Computed values

compound; symmetry; case; experimental value; method; remark; result
InCo3BiS2; #166; germanium substituting for bismuth (Ge_Bi), 1 in every 4 substituted; -; DFT-PBEsol; -; "DOS near EF (about ±0.4 eV) 0.573 states/eV per atom; spin polarization near EF 3.36 %; net spin magnetic moment per cell 2.149 Bohr magnetons; maximum atom-resolved spin moment 0.219 Bohr magnetons"
hafnium mononitride; #194; zirconium substituting for hafnium (Zr_Hf), 25% Zr-doped, under -3% (0001) epitaxial strain; -; PW91; -; DOS near EF (about ±0.4 eV) 0.293 states/eV per atom
NiCuAg; #63; -; -; r²SCAN+rVV10; doubtful; DOS near EF (about ±0.4 eV) 0.704 states/eV per atom
RePtS2Te2; Imm2; -; -; DFT-PBE; -; DOS near EF (about ±0.4 eV) 0.464 states/eV per atom
Ti2Ru2IrRhAl2; I4mm; -; -; r²SCAN+rVV10; -; DOS near EF (about ±0.4 eV) 0.247 states/eV per atom
MgCu2-type SrAl2; #227; barium substituting for strontium (Ba_Sr), 25% Ba doping; -; DFT (r2SCAN); -; DOS near EF (about ±0.4 eV) 0.483 states/eV per atom
Pt2Ge; #139; -; -; DFT-PBE; -; DOS near EF (about ±0.4 eV) 0.284 states/eV per atom
delta-AuSn; P63/mmc; -; -; DFT (LDA); doubtful; DOS near EF (about ±0.4 eV) 0.309 states/eV per atom
TaMo3S4Se4; #156; arsenic substituting for selenium (As_Se) (site 2 of 4), 25% As doping; -; MS2; doubtful: the average over energy may be far from the value at the Fermi level itself, and can even change the other way; DOS near EF (about ±0.4 eV) 0.393 states/eV per atom
Ba2CuO2Te; P4/mmm; -; -; DFT-PBE; -; DOS near EF (about ±0.4 eV) 0.298 states/eV per atom
B2 cobalt aluminide; #221; ruthenium substituting for cobalt (Ru_Co), 12.5% Ru doping; -; rev-vdW-DF2; doubtful: the average over energy may be far from the value at the Fermi level itself, and can even change the other way; DOS near EF (about ±0.4 eV) 0.406 states/eV per atom
ZrTiSi2Ge2; #3; -; -; DFT-PBEsol; -; DOS near EF (about ±0.4 eV) 0.350 states/eV per atom
rock salt aluminum arsenide; -; cadmium substituting for aluminum (Cd_Al), 1 in every 16 substituted; -; r²SCAN+SOC; -; DOS near EF (about ±0.4 eV) 0.347 states/eV per atom
Al3FeCo2Ni2; #107; neutral nickel vacancy (V_Ni), 32-atom host supercell; -; DFT-PBEsol; -; "DOS near EF (about ±0.4 eV) 0.615 states/eV per atom; spin polarization near EF -20.65 %; net spin magnetic moment per cell 18.84 Bohr magnetons; maximum atom-resolved spin moment 2.741 Bohr magnetons"
Cs2TiPS; #10; germanium substituting for phosphorus (Ge_P), 1 in every 5 substituted; -; DFT-PBE; -; "DOS near EF (about ±0.4 eV) 0.607 states/eV per atom; spin polarization near EF 41.45 %; net spin magnetic moment per cell 6.013 Bohr magnetons; maximum atom-resolved spin moment 0.976 Bohr magnetons"
Pd4Al3Ge; #146; tin substituting for germanium (Sn_Ge), 1 in every 4 substituted; -; DFT-PBEsol; doubtful; DOS near EF (about ±0.4 eV) 0.218 states/eV per atom
VW2NbS8; #25; neutral sulfur vacancy (Vac_S) (site 4 of 4), 24-atom host supercell; -; PBE+D3(BJ); -; "DOS near EF (about ±0.4 eV) 0.235 states/eV per atom; maximum atom-resolved spin moment 0.000 Bohr magnetons"
Ta5NbN3; #8; -; -; SCAN; -; DOS near EF (about ±0.4 eV) 0.350 states/eV per atom
brunogeierite (GeFe2O4); -; -; ordered moment = 3 μB (for Fe, give or take 0.1, in a non-coplanar order with six propagation vectors, by neutron diffraction, on a single crystal); PW91; -; "DOS near EF (about ±0.4 eV) 0.462 states/eV per atom; spin polarization near EF -99.11 %; maximum atom-resolved spin moment 3.569 Bohr magnetons"
RhCuAl4; #97; neutral rhodium vacancy (V_Rh), 24-atom host supercell; -; TPSS; -; DOS near EF (about ±0.4 eV) 0.414 states/eV per atom
TaMoS2Se2; #156; aluminum substituting for molybdenum (Al_Mo), 1 in every 4 substituted; -; DFT (LDA); -; DOS near EF (about ±0.4 eV) 0.588 states/eV per atom
In3PSb2; P3m1; Cd substituting for In (next to 1 P and 3 Sb), 1 in 12; -; PBE+D3(BJ); -; DOS near EF (about ±0.4 eV) 0.147 states/eV per atom
NbMoS2Se2; #187; neutral molybdenum vacancy (V_Mo), 24-atom host supercell; -; PBE+D3(BJ); -; DOS near EF (about ±0.4 eV) 0.691 states/eV per atom
PdTeSe; P3m1; neutral Te vacancy, 27-atom cell; -; DFT (LDA); -; DOS near EF (about ±0.4 eV) 0.480 states/eV per atom
NaCl-type zinc telluride; -; -; -; DFT-PBE; -; DOS near EF (about ±0.4 eV) 0.413 states/eV per atom
Li3Ag3Sn2; #47; zinc substituting for silver (Zn_Ag) (site 1 of 3), 16.7% Zn doping; -; DFT-PBE; -; DOS near EF (about ±0.4 eV) 0.309 states/eV per atom
NbFeB; P31m; neutral B vacancy (6-fold site), 27-atom cell; -; DFT-PBE; -; "DOS near EF (about ±0.4 eV) 0.505 states/eV per atom; spin polarization near EF 11.17 %; maximum atom-resolved spin moment 0.454 Bohr magnetons"
D022 titanium trialuminide; #139; -; -; DFT-PBEsol; -; DOS near EF (about ±0.4 eV) 0.443 states/eV per atom
CuRh2S4; I41/amd; Ga substituting for Cu, 1 in 4; -; DFT-PBEsol; doubtful; DOS near EF (about ±0.4 eV) 0.303 states/eV per atom
Fe8CN; #225; nickel substituting for iron (Ni_Fe) (14-fold site), 12.5% Ni doping; -; WC; -; "DOS near EF (about ±0.4 eV) 0.886 states/eV per atom; spin polarization near EF -30.67 %; net spin magnetic moment per cell 17.05 Bohr magnetons; maximum atom-resolved spin moment 2.765 Bohr magnetons"
HfZrCN; #123; -; -; DFT-PBE; -; DOS near EF (about ±0.4 eV) 0.219 states/eV per atom
PbSnSe2Te; #160; -; -; rVV10; -; DOS near EF (about ±0.4 eV) 0.491 states/eV per atom